Simulation summary

Formula; Space group; Case; Theory; Result; experimental value
ScGeTe4; Cmc21; -; LDA; density of states within about 0.4 eV of the Fermi level 0.435 states/eV per atom; -
C5H11NO5; Cc; at p = 4 GPa; rVV10; volume 7.2 Å³/atom; C5H11NO5 (Cc) at ambient pressure: volume = 8.36 Å³/atom (122 K, diffraction)